First-principles data

Sr(OH)₂ (space group Pnma) by revPBE (remark: it relaxed far from the starting structure) -> heat of formation -1.72 eV atom⁻¹ [measured: formation enthalpy = -1.988 eV/atom (298 K)]
Ag2MoO4 (space group Fd-3m), on the r2SCAN structure by PBEsol with its own U and V -> calculated band-gap energy 1.78 eV [measured: optical gap = 3.38 eV (the highest of five samples, the lowest being 3.30 eV, at an unstated temperature, by diffuse reflectance, on a powder)]
K2Zn(CN)4 (space group Fd-3m) by DFT-PBEsol -> heat of formation -0.08 eV atom⁻¹ [measured: formation enthalpy = -100 kJ/mol (298 K)]
NdPO4 (space group P21/c) by PBE+D3 -> ε_s 11.5 [measured: static permittivity = 10.3 (ceramic, microwave frequency)]
Sr₂CaWO₆ (space group P2₁/c), r2SCAN-optimized structure by HSE06 with spin-orbit coupling -> calculated E_g^dir 4.65 eV [measured: band gap = 3.6 eV (powder, diffuse reflectance)]
CdSb (space group Pbca) by revPBE+D3 -> calculated E_g^dir 0.37 eV
NdVO₄ (space group I4₁/amd) by optB88-vdW -> atomic volume 14.7 Å^3/atom [measured: volume = 14.39 Å³/atom (diffraction)]
LiEuPSe4 (space group Ama2) by optB88-vdW -> atomic volume 25.4 Å^3/atom
CaWO4 (space group I41/a) by PBE0 (remark: without LO-TO splitting) -> ω_max(Γ) 949 cm-1 [measured: highest zone-centre phonon = 912 cm⁻¹ (scheelite, quoted from earlier observation)]
t-Se by HSE06+D3 -> lattice parameter a 4.194 Å, c 4.972 Å [measured: a = 4.36, c = 4.95 Å (gray (hexagonal))]
TiS3 (space group P21/m) by revTPSS (remark: it relaxed far from the starting structure) -> calculated band-gap energy 0.30 eV [measured: optical gap = 1.07 eV (at an unstated temperature, from the photocurrent's spectrum, on interconnected ribbons)]
reedmergnerite (NaSi₃BO₈) by HSEsol -> elastic stiffness constant C33 115 GPa, elastic stiffness constant C44 59.4 GPa, elastic stiffness constant C66 38.3 GPa
Bi3O4Cl (space group C2/c) by HSEsol -> atomic volume 18.4 Å^3/atom [measured: volume = 18.66 Å³/atom (293 K, diffraction)]
K₂Mn(SO₄)₂·2H₂O (space group P-1) by revPBE+D3 (remark: D3 may have made this false) -> atomic volume 12.1 Å^3/atom [measured: volume = 11.94 Å³/atom (diffraction)]
LiCuVO₄ (space group Imma) by r2SCAN+rVV10 -> local spin moment on Cu 0.67 μ_B [measured: ordered moment = 0.31 μB (orthorhombically distorted inverse spinel, single crystal, for Cu, elastic neutron diffraction)]
In₄Te₃ (space group Pnnm) by vdW-DF2 -> lattice parameter a 13.647 Å, b lattice parameter 17.057 Å, c 4.658 Å [measured: a = 12.749 Å (single crystal, single-crystal X-ray diffraction, on the paper's own axes)]